Simulation summary

Compound & Space group & Case & Theory & Volume [Å³/atom] & experimental value \\
\hline
zinc-blende ZnS & F-43m, no. 216 & +2.4% biaxial strain in the (001) plane & DFT-PBE & 20.6 & unstrained ZnS (F-43m): volume 20.51 Å³/atom (diffraction) \\